Simulation summary

We ran BLYP+D3(BJ) on MgZn2O3 (I4/mmm) (3 GPa) and found that its V/N is 9.6 A^3/atom.
We ran optPBE-vdW on Au3Sn (P63/mmc) and found that its V/N is 20.2 A^3/atom.
We ran HSE06 on Tl2CaF4 (I4/mmm) and found that its V/N is 20.0 A^3/atom.
When Ba2WO5 (Pnma) is calculated with CHGNet 0.3.0+D3(BJ) (machine-learned potential), the V/N is 15.6 A^3/atom.
When CsAlSe3 (Cc) is calculated with PET-OMAD-S (machine-learned potential), the V/N is 32.0 A^3/atom.
We ran r2SCAN on RbBrF2 (P63/mmc) (-2% biaxial strain in the (0001) plane) and found that its V/N is 26.6 A^3/atom.
We ran CHGNet 0.3.0 (machine-learned potential) on Hf3BN2 (Immm) (biaxially strained by -0.75% in the (001) plane) and found that its V/N is 12.4 A^3/atom.
When BaAgGa3 (I4mm) is calculated with PBEsol, the V/N is 22.2 A^3/atom.
We ran SevenNet-l3i5 (machine-learned potential) on Mn4Al4Si3Ge (I4mm) and found that its V/N is 14.3 A^3/atom.
When TiNi2Al3 (P4/mmm) is calculated with vdW-DF, the V/N is 14.0 A^3/atom.
We ran r2SCAN+SOC on InGaAl4P2Sb4 (Cm) and found that its V/N is 27.0 A^3/atom.
When ordered NiSe0.25Te0.75 (R3m) is calculated with HISS (remark: doubtful: it relaxed to a cell whose proportions differ from the given one's by over 8%), the V/N is 20.7 A^3/atom.
We ran rVV10 on ordered Mg0.25Zn0.75O (R-3m) and found that its V/N is 10.2 A^3/atom.
When Ga4AlP2As3 (R3m) (biaxially strained by +1.5% in the (0001) plane) is calculated with r2SCAN, the V/N is 22.3 A^3/atom.
When Ta2WAl (Fm-3m) is calculated with PBEsol, the V/N is 16.5 A^3/atom.
When BaZn2O3 (Immm) is calculated with MACE-MPA-0 (machine-learned potential), the V/N is 13.9 A^3/atom.
When ordered Mg0.5Hg0.5Te (Pmn21) (1 GPa) is calculated with r2SCAN, the V/N is 33.8 A^3/atom.
When In2GeSTe2 (Fmm2) is calculated with HSE06, the V/N is 26.6 A^3/atom.
We ran LDA on AgAlCOCl4 (P-1) and found that its V/N is 22.1 A^3/atom.
We ran GFN1-xTB (tight binding) on cubic BAs (F-43m) and found that its V/N is 13.1 A^3/atom. Experimentally, BAs (F-43m) has a volume of 13.63 Å³/atom (diffraction).
We ran HSE06 on NbCuZn2 (Cmmm) and found that its V/N is 14.5 A^3/atom.
When SrIrGa3 (I4mm) is calculated with r2SCAN, the V/N is 20.4 A^3/atom.
We ran PET-MAD-S 1.6 (machine-learned potential) on Mg2SeTe (I-42d) (at 6 GPa) and found that its V/N is 26.5 A^3/atom.
When As3P (P-3m1) is calculated with LDA (remark: doubtful: it relaxed to a cell whose proportions differ from the given one's by over 8%), the V/N is 21.3 A^3/atom.